Within PBEsol+U, Mg3HgS3Se (Amm2) (on the lattice of Cd3HgS3Se) is found to have an electron effective mass m* of 0.16 m_0. Within DFT (r2SCAN), a two-dimensional crystal of Al2 S1 Se1 is found to have an average nearest-neighbor distance of 2.380 Å, a vertical height h between the lowest and highest atoms of 4.766 Å, a unit cell dimension a of 3.661 Å and a mean distance between the aluminum site and the 4 closest atoms of 2.431 Å. Within r²SCAN+D3(BJ), Ba5 Ga5 Sn1 (#187) ((0001) biaxial strain, ε = +3.6%) (remark: doubtful) is found to have a strain energy of 9.646 meV atom⁻¹. Within DFT (r2SCAN), Mo1 O6 W1 (#99) ((001) biaxial strain, ε = -1%) (remark: without LO-TO splitting) is found to have a highest phonon wavenumber at q = 0 (without LO–TO splitting) of 1060 cm-1. Ag1 Ba1 Ga2 Mg1 (#22) was studied in PET-OMat-S (machine-learned potential), where its average volume per atom equals 25.1 A^3/atom. Rb2Na3Br5 (C2/m) (+0.5% uniaxial strain along [001]) was studied in hybrid DFT (HSE06), where its calculated smallest direct gap equals 5.182 eV. Within TM, Hf1 Si8 Zr7 (#8) (remark: doubtful: it includes the strain energy of another functional's geometry) is found to have an enthalpy of formation of -1.08 eV per atom. TaIrCo4 (F-43m) (+0.75% biaxial strain in the (001) plane) was studied in HISS, where its density of states within about 0.2 eV of the Fermi energy equals 0.468 states/eV per atom, its spin polarisation in the vicinity of the Fermi level equals -28.22 % and its max. atomic spin moment m_s equals 2.027 Bohr magnetons. Al7 Co1 Cu6 (#10) was studied in r²SCAN+rVV10, where its density of states within about 0.4 eV of the Fermi energy equals 0.235 states/eV per atom. Ni4Au2CuAgPb8 (C2/m) (at 3 GPa) was studied in DFT (PBEsol), where its density of states within about 0.4 eV of the Fermi energy equals 0.522 states/eV per atom. O2 S1 (#41) (uniaxial strain ε = +2% along [010]) was studied in HSE06+D3, where its average volume per atom equals 19.2 A^3/atom. Experimentally, unstrained O2 S1 (Aea2) has a volume of 18.45 Å³/atom (143 K, diffraction). Within r²SCAN+D3(BJ), Cl2 Ge1 La2 (#166) ((0001) plane strained biaxially by +2.4%, remaining dimensions unchanged) is found to have a directional harmonic mean hole mass ⟨1/m_h*⟩⁻¹ of 0.910 m_0, a strain energy of 10.31 meV atom⁻¹ and an average in-plane stress (σ_xx + σ_yy)/2 (tensile > 0) of 2.297 GPa. Ba3 Cd4 Ge2 (#12) was studied in DFT (r2SCAN), where its crystallographic density D_x equals 5.888 g cm⁻³, its average nearest-neighbor distance equals 3.028 Å, its unit cell dimension a equals 12.59 Å, its lattice constant b equals 4.805 Å, its length of lattice vector c equals 9.686 Å and its conventional unit cell angle β equals 104.2 degrees. Within PET-MAD-S 1.6 (machine-learned potential), Bi1 O4 Sb1 (#141) is found to have a modulus of rigidity (Hill average) of 35.57 GPa, an aggregate Young's modulus Y (VRH) of 96.26 GPa, an elastic stiffness c11 of 193.1 GPa, an elastic stiffness c12 of 48.04 GPa, an elastic stiffness c13 of 75.52 GPa and an elastic stiffness c33 of 202.6 GPa. C1 Se2 (#136) was studied in r²SCAN+D4, where its electron effective mass m* equals 1.13 m_0. F2 O6 Pt1 S2 (#147) was studied in r²SCAN+rVV10, where its enthalpy of formation equals -1.18 eV per atom. Within DFT (r2SCAN), Be2Zn2TeS3 (Cm) (remark: doubtful) is found to have a directional harmonic mean hole mass ⟨1/m_h*⟩⁻¹ of 0.367 m_0. Cd1 K1 Na1 P1 Sb1 Zn1 (#156) was studied in DFT (PBEsol), where its enthalpy of formation equals -0.31 eV per atom. Within SevenNet-0 (machine-learned potential), Bi1 Sn3 (#122) is found to have an elastic stiffness c11 of 55.50 GPa, an elastic stiffness c12 of 37.00 GPa, an elastic stiffness c13 of 25.84 GPa, an elastic stiffness c33 of 66.70 GPa and an elastic stiffness c44 of 1.32 GPa. Within DFT (PBEsol), CdZr3S (Cmcm) is found to have a lowest optical-branch frequency at the BZ center (negative for an imaginary mode) of 71.26 cm-1. Within MACE-MPA-0 (machine-learned potential), SrH4O2Br2 (C2/m) (remark: doubtful: it relaxed to a cell whose proportions differ from the given one's by over 8%) is found to have an average volume per atom of 21.1 A^3/atom. Mg8 Se1 Te7 (#25) was studied in DFT (LDA), where its electron effective mass m* equals 0.18 m_0. Ba1 Cu2 O2 (#141) ((110) biaxial strain, ε = -3%) was studied in DFT (PBEsol), where its average volume per atom equals 15.9 A^3/atom. In the lab, unstrained Ba1 Cu2 O2 (I41/amd) shows a volume of 16.48 Å³/atom (diffraction). Co2 Mn3 (#12) was studied in MACE-MPA-0 (machine-learned potential) (remark: not the ground state), where its average volume per atom equals 10.8 A^3/atom. Within DFT (r2SCAN), Cd4 Se5 Sn1 (#139) (uniaxial strain ε = -0.75% along [110]) is found to have an average volume per atom of 23.7 A^3/atom. Within DFT (r2SCAN), Al3 Co1 Ge2 Sc3 (#189) is found to have an enthalpy of formation of -0.78 eV per atom. Within DFT (r2SCAN), Al7 As4 Sb3 (#146) (uniaxial strain ε = +0.8% along [0001]) is found to have an average volume per atom of 25.6 A^3/atom. Mo1 Os3 (#59) ((100) biaxial strain, ε = +0.75%) was studied in PET-OMAD-S (machine-learned potential), where its average volume per atom equals 14.3 A^3/atom. Within DFT (PBEsol), F6 Li8 S1 (#148) is found to have an enthalpy of formation of -2.55 eV per atom. Within rVV10, Y2CoIn8 (P4/mmm) (remark: doubtful: it includes the strain energy of another functional's geometry) is found to have an enthalpy of formation of -0.27 eV per atom. Sc3P2Bi (P63/mmc) was studied in PET-OMat-S (machine-learned potential), where its bulk elastic modulus equals 78 GPa. Within optB88-vdW, Au1 Cu1 Sb1 (#216) is found to have a bulk elastic modulus of 81 GPa.